Simulation summary

Task: estimate the LDA result for a 2D form of 2H-tungsten disulfide (space group P6₃/mmc) (1 layer).
Answer: electron affinity 3.95 eV
In the lab, WS2 (R3m) shows an electron affinity of 3.62 eV (film, 1 layer, inverse photoemission with UPS).

Q: What does LDA give for a 2D form of BiSbSeTe₂ (space group C2/m) (2 layers)?
A: The electron affinity is 4.81 eV.